rock-salt HfN in Fm-3m, -0.8% uniaxial strain along [111] by DFT (r2SCAN) → phonon-induced electrical resistivity parallel to the basal plane at 300 K 15.23 μΩ cm, phonon-limited resistivity along the c axis at 300 K 15.51 μΩ cm, e-ph coupling constant 0.945, electron mean free path at 300 K 4.420 nm; vs expt.: unstrained HfN (Fm-3m): resistivity = 33 μΩ cm (295 K, handbook value); unstrained HfN (cubic, Fm-3m): resistivity = 33 μΩ cm (298 K)
GaAl2N3 in P3m1, no. 156, -1% [0001] uniaxial strain by HSE06+BSE → real part of the complex refractive index at 589 nm with excitonic effects 2.289; vs expt.: GaAl2N3 (alloy, P63mc): refractive index = 2.174 (film, in the basal plane, prism coupling at 632.8 nm)
Sr4P2ClBr in P2/m, no. 10 by GAM (remark: without LO-TO splitting) → top zone-centre optical mode 264 cm-1
Rh2CuAl in P4/mmm by DFT (r2SCAN) → density of states within about 0.2 eV of the Fermi energy 0.950 states/eV per atom, average v_F 2.962 10⁵ m/s
TiRu2PtAl2 in Cmmm, no. 65 by optPBE-vdW → V/N 14 Å³ per atom
TaNi5 in Cmmm, no. 65, ε_biax = -1.5% in the (001) plane by DFT (r2SCAN) → lowest optical phonon frequency at Γ (imaginary shown as negative) 149.6 cm-1
Zr2NbTiSi4 in Pm, no. 6 by DFT (r2SCAN) → electron-phonon resistivity at 300 K 35 μΩ cm
Sr2CaRuO6 in I4/m, no. 87 by hybrid DFT (HSE06) (remark: doubtful) → theoretical energy gap 0.7 eV
Zr2PdAl3 in R-3m, no. 166, +1.5% [1-100] uniaxial strain by DFT (r2SCAN) → average transverse strain -0.319 %
Cs2ScO6Cl in Fm-3m, no. 225 by optB88-vdW → V/N 15 Å³ per atom
Y4Sc in I4/m, no. 87 by DFT (r2SCAN) → E_f 0.1 eV per atom
Ru2Al7 in P-31m, no. 162 by DFT-PBEsol → Voigt–Reuss–Hill shear modulus 52.71 GPa, modulus of elasticity (Hill average) 139.2 GPa, elastic stiffness c11 178.0 GPa, elastic stiffness c12 107.9 GPa, elastic stiffness c13 84.15 GPa, elastic stiffness c33 258.4 GPa